Calculated properties

We ran GGA-PBE on Ge5Si7 (space group P3m1) and found that its theoretical widest DOS gap near the Fermi level E_F is 0.363 eV and its theoretical occupied-unoccupied gap is 0.363 eV.
When WMoS3Te (space group P3m1, No. 156) is calculated with PBE0, the theoretical widest DOS gap near the Fermi level E_F is 1.640 eV and the theoretical occupied-unoccupied gap is 1.640 eV.
We ran MS2 on Ge substituting for Al (next to 1 As and 3 P) in Al2PAs (space group R3m) (1 in 14) and found that its theoretical widest DOS gap near the Fermi level E_F is 1.509 eV and its theoretical occupied-unoccupied gap is 0.053 eV.
When a neutral Hf-site vacancy in a sheet of HfS2 (36-atom supercell) is calculated with GGA-PBE (remark: doubtful: the moment doesn't fit the electron count, so bands are partly filled on this k-mesh), the theoretical widest DOS gap near the Fermi level E_F is 1.334 eV and the theoretical occupied-unoccupied gap is 0.000 eV.
When a substitutional Ag impurity at the Cd site (site 2 of 4) in Cd6SSe5 (space group R3, No. 146) (x_Ag = 16.7%) is calculated with r2SCAN+D3(BJ)-ATM, the theoretical widest DOS gap near the Fermi level E_F is 1.016 eV and the theoretical occupied-unoccupied gap is 0.000 eV.
We ran optB88-vdW on a substitutional Al impurity at the Si site (next to 3 Ge and 1 Si) in Ge2Si3 (space group P-1, No. 2) (1 of 18 replaced) and found that its theoretical widest DOS gap near the Fermi level E_F is 0.431 eV and its theoretical occupied-unoccupied gap is 0.000 eV.
When a substitutional Cl impurity at the O site (2-fold site) in Al2H3P3O9 (space group P63/m, No. 176) (1 of 18 replaced) is calculated with HSE06@PBE, the theoretical widest DOS gap near the Fermi level E_F is 2.553 eV, the theoretical occupied-unoccupied gap is 2.368 eV, the total spin magnetic moment of the cell is 1 Bohr magnetons and the maximum local spin moment is 0.253 Bohr magnetons.
We ran PBEsol0 on a substitutional B impurity at the Si site (site 1 of 2) in HfSnSi2O8 (space group I-4m2, No. 119) (x_B = 25%) and found that its theoretical widest DOS gap near the Fermi level E_F is 2.662 eV, its theoretical occupied-unoccupied gap is 1.833 eV, its total spin magnetic moment of the cell is 1 Bohr magnetons and its maximum local spin moment is 0.223 Bohr magnetons.
When a substitutional Ta impurity at the Zr site in CdZrCSe (space group P3m1, No. 156) (1 of 9 replaced) is calculated with HSE, the theoretical widest DOS gap near the Fermi level E_F is 1.037 eV, the theoretical occupied-unoccupied gap is 0.000 eV, the total spin magnetic moment of the cell is 1 Bohr magnetons and the maximum local spin moment is 0.150 Bohr magnetons.
We ran mBJ on a substitutional N impurity at the C site in LiC (space group Immm, No. 71) (-1.5% (100) epitaxial strain, dopant fraction 1/16) and found that its theoretical widest DOS gap near the Fermi level E_F is 3.755 eV and its theoretical occupied-unoccupied gap is 0.000 eV.
We ran PBE+D3(BJ) on a substitutional Pb impurity at the Sb site in SbSeI (space group Pnma, No. 62) (x_Pb = 12.5%) and found that its theoretical widest DOS gap near the Fermi level E_F is 1.313 eV and its theoretical occupied-unoccupied gap is 0.000 eV. Measurements on undoped SbSeI (Pnma) find an optical gap of 1.63 eV (optical absorption).
We ran GGA-PBEsol on neutral antisite Pd on the Te sublattice in Pd2TeSe3 (space group P21, No. 4) (24-atom supercell) and found that its theoretical widest DOS gap near the Fermi level E_F is 0.201 eV and its theoretical occupied-unoccupied gap is 0.201 eV.
We ran HSEsol on a substitutional As impurity at the Se site in WMoS3Se (space group P3m1, No. 156) (1 of 4 replaced) and found that its theoretical widest DOS gap near the Fermi level E_F is 1.010 eV and its theoretical occupied-unoccupied gap is 0.000 eV.
We ran LDA on Ga5AlP4As2 (space group P3m1, No. 156) and found that its theoretical widest DOS gap near the Fermi level E_F is 0.394 eV and its theoretical occupied-unoccupied gap is 0.394 eV.
When a neutral Li-site vacancy in rock salt LiCl (32-atom supercell) is calculated with vdW-DF-cx, the theoretical widest DOS gap near the Fermi level E_F is 6.511 eV and the theoretical occupied-unoccupied gap is 0.000 eV. As measured, undoped LiCl (rock salt, Fm-3m) has a band gap of 9.4 eV (mostly low-temperature values).
When rutile GeO2 (space group P42/mnm, No. 136) is calculated with HSE06@PBE, the theoretical widest DOS gap near the Fermi level E_F is 3.429 eV and the theoretical occupied-unoccupied gap is 3.429 eV. Measurements on it find a band gap of 4.68 eV (rutile, 10 K, optical absorption).